Simulation summary

Compound & Symmetry & Case & Functional & Theoretical band gap [eV] & observed \\
\hline
CaMgS2 & P4/mmm & +3.6% biaxial strain in the (001) plane, other dimensions held & r2SCAN & 2.6 & - \\
Hf1 O4 Sn1 & I4₁/a & - & optB86b-vdW & 3.0 & - \\
Ca1 N2 Sn1 & I4̄2d & - & DSH & 2.7 & Ca1 N2 Sn1 (R-3m): band gap 2.3 eV (UV-vis diffuse reflectance) \\
Lu₂Si₂O₇ (lutetium pyrosilicate) & C2/m & under 16 GPa pressure & AM05 & 4.8 & Lu2Si2O7 (C2/m) at ambient pressure: optical gap 7.15 eV (10 K, exciton peak in synchrotron VUV luminescence excitation) \\
Ca1 Hg2 S5 Zn2 & R3m & - & HSE06 & 1.7 & - \\
C1 Ge1 Si2 & I4̄2d & - & HSE06 & 1.2 & - \\
As1 Ca2 P1 S6 & R3 & biaxial ε_∥ = -1%, (0001) plane & HSE06+D3 & 3.5 & - \\
Pd1 Sb3 Zr2 & P4̄m2 & biaxial ε_∥ = -1.5%, (001) plane & r2SCAN & 0.0 & - \\
Ba4 Cl4 I1 Sb1 & Cm & uniaxial strain ε = +1.5% along [010] & TASK & 3.0 & - \\
K3 O1 Rb3 Se2 & Fmm2 & - & PBEsol & 1.4 & - \\
Al3 Pt1 Sr1 & I4mm & - & LDA & 0.0 & - \\
Si7Ge9 & P3m1 & +2.4% uniaxial strain along [0001] & evGW@r²SCAN & 0.6 & - \\
MgCd2Zn2O5 & R3m & +2% biaxial strain in the (10-10) plane, other dimensions held & HSE06 & 1.7 & - \\
zinc-blende BeSe & F-43m & - & HSE06 & 3.5 & band gap 4.2 eV \\
K3 Rb3 S2 Se3 Te1 & R3 & uniaxial strain ε = -0.75% along [11̄00] & HSE06 & 1.8 & - \\
I1 S1 Sc1 & R3̄m & same cell size and shape as YSI & optB88-vdW & 1.7 & - \\